Cr3Fe3GeAs2 [P-62m], (10-10) surface, 15.3 Å film; hybrid DFT (HSE06); calculated Eg 0.00 eV
Ti₄Nb₃Pt₂, film with its surfaces parallel to the (101̄0) planes, ca. 8 Å thick, in the ordered crystal's own setting, outermost Pt sites occupied by Pd; hybrid DFT (HSE06); calculated Eg 0.00 eV
Hg₂TeS [P1, no. 1]; hybrid DFT (HSE06); calculated Eg 1.24 eV
Sc5PtNi4 [P4/mmm], (110) surface, 8.9 Å film; hybrid DFT (HSE06); calculated Eg 0.00 eV
LaGa₃Al (1 0 0) [I4mm, no. 107], 9.0 Å thin film; r²SCAN+SOC; calculated Eg 0.00 eV
Cs3NaTe4 [Immm], (010) surface, 12.9 Å film; r²SCAN+D3(BJ); calculated Eg 0.36 eV
ScHI2 [Cmcm]; B3LYP; calculated Eg 3.36 eV
vanadium dioxide (VO₂) [P1̄, no. 2], (0 1 0) surface plane, 15.0 Å thin film; DFT (PBEsol); calculated Eg 0.00 eV [experimental value: bulk VO2 (P-1): band gap = 0.6 eV (infrared micro-reflectance and micro-ellipsometry)]
MgLaAgIn (1 1 0) [F4̄3m, no. 216], 10.3 Å thin film; r²SCAN+SOC; calculated Eg 0.00 eV
Zn₆S₂SeTe₃ [Cm, no. 8]; GW (G0W0 from r²SCAN); calculated Eg 2.02 eV
BeCdSe2 [Pna21], (100) surface, 10.1 Å film; HISS; calculated Eg 3.31 eV
Pt₃Ag₂Cu₂ [C2/m, no. 12]; DFT (PBEsol); calculated Eg 0.00 eV